r²SCAN run on ZrFeSiH (space group P4/mmm) finished: average volume per atom = 12.3 Å3/atom
GGA-PBE run on Mn7O12 (space group P-1) finished: heat of formation = -1.66 eV atom⁻¹
r²SCAN run on KCuZn2S3 (space group P4_2/mmc) finished: average volume per atom = 20.9 Å3/atom
r²SCAN run on Li2CaPb (space group Fm-3m) finished: modulus of rigidity = 27.3 GPa, modulus of elasticity in tension = 64 GPa
r²SCAN run on Mg2Cu3Al (space group R-3m) finished: bulk modulus K = 98 GPa
r²SCAN run on KLiSO4 (space group P6_3) finished: high-frequency dielectric constant ε_∞ (r2SCAN) = 2.19
GGA-PBE run on UScCoIr5 (space group P4/mmm) finished: maximum local magnetic moment = 1.22 μ_B, magnetization = 0.00 T, unsigned degree of spin polarisation at E_F = 0.0 %, energetic preference for ferromagnetism over the lowest-lying alternative ordering = -7 meV per magnetic atom
r²SCAN run on CuSnF7 (space group Imma) finished: heat of formation = -2.17 eV atom⁻¹
GGA-PBE run on Rb2UO2Cl4 (space group C2/m) finished: average volume per atom = 29.9 Å3/atom
HSE06 run on Pb2ScPaO6 (space group R3) finished: calculated lowest direct bandgap = 3.82 eV
r2SCAN+rVV10 run on BaMn2GeTe (space group I4mm) finished: total magnetic moment per atom = 0.00 μB/atom
HSE06 run on BiOI (space group Cmcm) finished: calculated lowest direct bandgap = 2.72 eV [experiment: BiOI (P4/nmm): smallest direct gap = 1.94 eV (298 K, optical absorption)]
r2SCAN+D4 run on (BCl3)(BrCl) (space group Cm) finished: average volume per atom = 29.9 Å3/atom
r²SCAN run on NdRu3B2 (space group P6/mmm) finished: crystallographic density D_x = 9.68 g/cc, signed distance to the hull of all other phases (positive above) = 38 meV per atom, total density of states (TDOS) at E_F = 0.62 per eV per atom
r²SCAN run on KBaNb2O6 (space group Fm-3m) finished: modulus of rigidity = 114 GPa, modulus of elasticity in tension = 285 GPa
HSE06 run on RbVS2 (space group C2/c) finished: calculated lowest direct bandgap = 1.80 eV
r2SCAN+rVV10 run on CsPt2Se3 (space group R-3m) finished: average volume per atom = 27.9 Å3/atom
r²SCAN run on FeN2 (space group Pnnm) finished: heat of formation = 0.16 eV atom⁻¹
HSEsol run on zincblende AlSb finished: average volume per atom = 28.8 Å3/atom [experiment: volume = 28.86 Å³/atom (diffraction)]
r2SCAN+rVV10 run on Sr2Zn3As2O2 (space group I4/mmm) finished: bulk modulus K = 78 GPa
r2SCANh run on SrAlGeH (space group P3m1) finished: calculated lowest direct bandgap = 1.34 eV, crystallographic density D_x = 4.00 g/cc
r²SCAN run on Rh2BiSb (space group P2_1/m), no spin finished: average volume per atom = 20.1 Å3/atom
r²SCAN run on CoOsNbO6 (space group P42nm) finished: average volume per atom = 11.0 Å3/atom
HSE06 run on Na2Ga2As2O (space group R3m) finished: calculated lowest direct bandgap = 1.53 eV